DFT results

- CaInVF₆ (P312), under uniaxial strain of -1.5% in the [0001] direction: HSEsol cell volume per atom 17.4 A^3/atom
- LaY2TiO (P4/mmm): r²SCAN cell volume per atom 23.0 A^3/atom
- fluorosulfuryl azide (Cc), at 1.5 GPa: rVV10 cell volume per atom 12.9 A^3/atom
- CoCd₂O₃ (Cc): PBEsol (remark: not the ground state) cell volume per atom 14.3 A^3/atom
- FrIrF₆ (R-3): r²SCAN (remark: doubtful: two programs disagree under PBEsol) cell volume per atom 18.5 A^3/atom
- MgSn₅ (P-62m), under uniaxial strain of +1.5% in the [0001] direction: optB88-vdW cell volume per atom 29.0 A^3/atom
- copper aluminum disulfide (P4₂/m): optPBE-vdW cell volume per atom 24.1 A^3/atom [experiment: CuAlS2 (I-42d): volume 18.38 Å³/atom (diffraction)]
- Hf3NbN4 (P-6m2): r2SCAN-L cell volume per atom 11.4 A^3/atom
- wurtzite BP (P63mc), -2.4% uniaxial strain along [0001]: SOGGA11 cell volume per atom 11.2 A^3/atom [experiment: unstrained BP (F-43m): volume 11.68 Å³/atom (diffraction)]
- CaZnBi (I4/mmm): PET-OMAD-S (machine-learned potential) cell volume per atom 25.2 A^3/atom
- La₂Pt₂Cd (C2/m): SG4 cell volume per atom 23.2 A^3/atom
- Cd₄N₂BrI (R-3m): PET-MAD-S 1.6 (machine-learned potential) cell volume per atom 19.5 A^3/atom
- RbCsHgTe (F-43m): rMS-RPBEl cell volume per atom 48.5 A^3/atom
- bcc molybdenum, biaxially strained by +0.8% in the (111) plane: EAM (force field) cell volume per atom 15.8 A^3/atom [experiment: unstrained Mo (Im-3m): volume 15.58 Å³/atom (diffraction)]
- ThTeF2 (Pmmn): r²SCAN cell volume per atom 19.5 A^3/atom
- CdPSeS2 (C2/m): PET-OMat-S+D3(BJ) (machine-learned potential) cell volume per atom 23.1 A^3/atom
- ScAlN₂ (P4/mmm), at 6 GPa: PBEsol cell volume per atom 9.7 A^3/atom
- BaAlIn3 (I4mm): HSEsol cell volume per atom 27.4 A^3/atom
- Zr2Ir3Cd2 (R-3m), -2.4% uniaxial strain along [1-100]: PBEsol cell volume per atom 18.3 A^3/atom
- VPd3 (Pm-3m), +0.75% uniaxial strain along [111]: PET-OMat-S (machine-learned potential) (remark: not the ground state) cell volume per atom 14.8 A^3/atom [experiment: unstrained VPd3 (I4/mmm): volume 14.34 Å³/atom (diffraction)]
- CsMg4Bi3 (P4/mmm): r2SCAN+SOC cell volume per atom 33.9 A^3/atom
- post-perovskite magnesium metagermanate (Cmcm), biaxially strained by -0.5% in the (100) plane: TPSS cell volume per atom 9.3 A^3/atom [experiment: unstrained MgGeO3 (C2/c): volume 10.88 Å³/atom (293 K, diffraction)]
- CaYC₄ (Cmmm), under uniaxial strain of +1% in the [001] direction: PBEsol cell volume per atom 14.2 A^3/atom
- MgTaCo2 (P4/mmm): r²SCAN cell volume per atom 14.3 A^3/atom
- LiGaSSe (I2₁2₁2₁), biaxially strained by -1% in the (010) plane: SevenNet-0 (machine-learned potential) cell volume per atom 22.1 A^3/atom
- Pt7Au (Fm-3m): EAM (force field) cell volume per atom 15.3 A^3/atom
- Bi₄Te₃O₄ (Amm2): HSE06 cell volume per atom 22.0 A^3/atom
- SnHfSiGeO₇ (P1): HSE03 cell volume per atom 13.2 A^3/atom
- A15 Mo₃Ge (Pm-3n): vdW-DF-cx cell volume per atom 14.8 A^3/atom
- BaSrPdAg (Amm2), biaxially strained by +2% in the (001) plane: PBEsol cell volume per atom 30.4 A^3/atom
- germanium ditelluride (I4/mmm): rVV10 cell volume per atom 31.5 A^3/atom
- Ge3Si (P-4m2), at 4 GPa: Tersoff (force field) cell volume per atom 21.0 A^3/atom